DFT results

Nb2PdC in R-3m, No. 166 by SevenNet-0 (machine-learned potential) -> volume per atom 14.8 A^3/atom
B3N2As in P3m1, at 2 GPa by DFT (PBEsol) -> volume per atom 8.1 A^3/atom
Nb4Ni in Fmmm, No. 69 by DFT-LDA -> volume per atom 15.8 A^3/atom
BeZn3O4 in I-42m, No. 121, at 7.5 GPa by r2SCAN meta-GGA -> volume per atom 9.9 A^3/atom
Sc2InGaO6 in P-3m1, No. 164, at 1.5 GPa by r2SCAN+D3(BJ) -> volume per atom 12.0 A^3/atom
SrCuO2 in Cmcm by r2SCAN meta-GGA -> volume per atom 14.2 A^3/atom
La2O2Te in I4/mmm, No. 139, +1.5% uniaxial strain along [110] by r2SCAN meta-GGA -> volume per atom 22.6 A^3/atom; vs observed: unstrained La2O2Te (I4/mmm): volume = 22.13 Å³/atom (diffraction)
Nb2N in R-3m by PET-OMat-S (machine-learned potential) -> volume per atom 14.0 A^3/atom
CaMg2La in Fm-3m, No. 225 by r2SCAN meta-GGA -> volume per atom 31.4 A^3/atom
Pb3SeTe2 in P-3m1, No. 164 by PET-MAD-S 1.6 (machine-learned potential) -> volume per atom 33.3 A^3/atom
NbPtAl in F-43m, No. 216 by HSE12 -> volume per atom 18.0 A^3/atom
LaAg2Pt3 in Cmmm, No. 65 by r2SCAN+SOC -> volume per atom 19.5 A^3/atom
ordered Mo0.5W1.5Ta in P-3m1, No. 164 by EAM (force field) -> volume per atom 16.4 A^3/atom
rhombohedral graphite (C) in R-3m by rVV10 -> volume per atom 8.9 A^3/atom; vs observed: volume = 8.74 Å³/atom (diffraction)
W2Co3Al in Cmmm, No. 65, -2.4% biaxial strain in the (001) plane by PET-OMat-S (machine-learned potential) -> volume per atom 12.4 A^3/atom
BaAu2P4 in Fddd, No. 70 by r2SCAN meta-GGA -> volume per atom 23.3 A^3/atom; vs observed: volume = 22.54 Å³/atom (293 K, diffraction)
Fe5Ga in C2/m, No. 12, +1.6% uniaxial strain along [010] by HSE06 hybrid DFT -> volume per atom 12.8 A^3/atom
Y6Zn4AlGa in C2/m, No. 12 by r2SCAN+SOC -> volume per atom 22.8 A^3/atom
CuPd in P3m1, No. 156 by HSEsol+SOC -> volume per atom 13.1 A^3/atom; vs observed: CuPd (Pm-3m): volume = 13.34 Å³/atom (diffraction)
ZrVGe in P4/nmm by PET-MAD-S 1.6 (machine-learned potential) -> volume per atom 17.0 A^3/atom
B4Se4ClF3 in Amm2, No. 38 by DFT-LDA -> volume per atom 20.5 A^3/atom
Ti4CP2N in P-3m1, No. 164 by DFT (PBEsol) -> volume per atom 12.0 A^3/atom
Si2C in I-4m2, No. 119 by WC -> volume per atom 12.9 A^3/atom
Ta2Nb4Mo3W3 in Cm, No. 8 by r2SCAN meta-GGA -> volume per atom 16.7 A^3/atom
PdAu2In4 in R-3m, No. 166 by PET-OMat-S (machine-learned potential) -> volume per atom 23.3 A^3/atom
Ba2BiNbO6 in C2/m, No. 12 by SCAN+rVV10 -> volume per atom 15.6 A^3/atom
Ba2Ag in P-3m1 by WC -> volume per atom 46.0 A^3/atom
ScGaAl2N4 in P3m1, No. 156, -0.5% uniaxial strain along [0001] by PET-OMat-S (machine-learned potential) -> volume per atom 11.9 A^3/atom
AsP in P-3m1, No. 164 by rVV10 -> volume per atom 23.8 A^3/atom
LaSb2O4I in P4/mmm, No. 123 by MACE-MPA-0 (machine-learned potential) -> volume per atom 18.8 A^3/atom
8H-SiC, at 6 GPa by DFT (PBEsol) -> volume per atom 10.1 A^3/atom; vs observed: SiC (8-layer polytype, P63mc) at ambient pressure: volume = 10.34 Å³/atom (diffraction)
Sc2NiSb in Amm2, No. 38 by AM05 -> volume per atom 19.5 A^3/atom